DFT results

Q: What does RPA@r2SCAN give for C$_2$Hf$_2$NV (space group #44)?
A: The E$_{form}$ is -1.05 eV per atom.

Task: estimate the r2SCAN meta-GGA result for Au$_2$CuSn$_4$ (space group #12) (+4.5% (010) biaxial strain, out-of-plane dimension fixed) (remark: doubtful).
Answer: d$_{min}$(Cu–first shell) 2.777 angstrom

Q: What does r2SCAN meta-GGA give for V$_5$W$_3$ (space group #123)?
A: The crystallographic density D$_x$ is 11.78 g/cm³, the ⟨d$_{NN}$⟩ is 2.638 angstrom, the lattice parameter along the a axis is 3.061 angstrom, the cell parameter along the c axis is 12.14 angstrom and the avg. NN distance at the W site (8 neighbors) is 2.647 angstrom.

Q: What does r2SCAN meta-GGA give for Al$_4$Ru$_5$W (space group #123)?
A: The near-Fermi-level density of states (DOS, window half-width ≈ 0.2 eV) is 0.704 states/eV per atom.

Q: What does SCAN+rVV10 give for AsGa$_3$N$_5$Sb$_3$ (space group #156) (at 3 gigapascals)?
A: The near-Fermi-level density of states (DOS, window half-width ≈ 0.4 eV) is 0.217 states/eV per atom.

Q: What does r2SCAN meta-GGA give for Pb2Nb2O7 (space group C2/m)?
A: The computed electronic band gap is 2.83 eV.

Task: estimate the HISS result for CaZrN2 (space group R-3m).
Answer: mean atomic volume 13.1 Å^3/atom

Q: What does DFT-LDA give for CuGaSTe (space group #160) (remark: doubtful: it includes the strain energy of another functional's geometry)?
A: The E$_{form}$ is -0.26 eV per atom.

Task: estimate the PET-OMat-S (machine-learned potential) result for CoFeMn$_4$ (space group #11) (remark: doubtful: it relaxed to a cell whose proportions differ from the given one's by over 8%).
Answer: bulk modulus B$_0$ 124 GPa

Task: estimate the DFT-LDA result for iron monoboride (space group #187).
Answer: mean atomic volume 7.8 Å^3/atom
When FeB (Pnma) is measured, the volume is 8.23 Å³/atom (300 K, diffraction).

Q: What does rVV10 give for monoclinic benzene (C$_6$H$_6$)?
A: The electron effective mass m* is 1.37 m_0.

Q: What does HSE06+D3 give for C3H3N7O3 (space group P-1) (-0.8% biaxial strain in the (100) plane)?
A: The mean atomic volume is 10.9 Å^3/atom.
When unstrained C3H3N7O3 (P-1) is measured, the volume is 10.86 Å³/atom (150 K, diffraction).